| Compound | Space group | System | Theory | Remark | Result | experiment |
|---|---|---|---|---|---|---|
| rhombohedral Cl₃I₃Rb₂Se | #160 | - | SevenNet-0 (machine-learned potential) | doubtful: it relaxed to a cell whose proportions differ from the given one's by over 8% | energy of formation -1.01 eV per atom | - |
| rhombohedral C₅WZr₄ | #166 | -3% [0001] uniaxial strain | GGA-PBEsol | - | lattice constant a 3.275 Å; lattice constant c 38.65 Å; density 8.447 g/cm³; mean distance to the nearest neighbour 2.275 Å; shortest distance from W to its first shell of neighbours 2.204 Å; longest distance from W to its first shell of neighbours 2.204 Å | - |
| gray antimony (Sb) | - | (0001) biaxial strain, ε = -1% | PET-MAD-S 1.6 (machine-learned potential) | - | volume 31.5 Å³ per atom | unstrained Sb (R-3m): volume 29.99 Å³/atom (78 K, diffraction) |
| PbHfO3 | I4/m | - | PBEsol+U | - | calculated band gap 2.33 eV | PbHfO3 (perovskite, Pbam): band gap 3.4 eV (optical measurement) |
| γ-ClCu | - | +4.5% [110] uniaxial strain | GGA-PBEsol | - | energy relative to the unstrained cell 4.094 meV/atom; uniaxial stress, positive in tension 1.678 GPa | - |
| trigonal Ba₃MgNb₂O₉ | #164 | under 5 GPa pressure | HSE06@PBE | - | calculated smallest direct gap 4.939 eV | - |
| rhombohedral CoNi₄Si₁₀ | #166 | - | rev-vdW-DF2 | - | density of states within about 0.4 eV of the Fermi level 0.242 states/eV per atom | - |
| γ-BrCu | - | +0.8% [110] uniaxial strain | BLYP | - | lowest optical phonon at the zone centre (negative if imaginary) 104.2 cm⁻¹ | - |
| rhombohedral N₇Ti₆Zr | #166 | under 20 GPa pressure | GGA-PBE | - | calculated band gap 0.00 eV | - |
| orthorhombic Al₃Co₂La | #63 | - | GGA-PBE | - | largest spin moment on one atom 0.000 μB | - |
| tetragonal La₂O₆ScTi | #87 | - | HSE06+D3(BJ)-ATM | - | net moment 0.10 μB per atom | - |
| Ga2AlPSb2 | P3m1 | +0.75% biaxial strain in the (0001) plane | r²SCAN | - | lattice constant a 4.224 Å; lattice constant c 10.27 Å; density 4.611 g/cm³; mean distance to the nearest neighbour 2.518 Å; shortest distance from Sb to its first shell of neighbours 2.618 Å; longest distance from Sb to its first shell of neighbours 2.666 Å | - |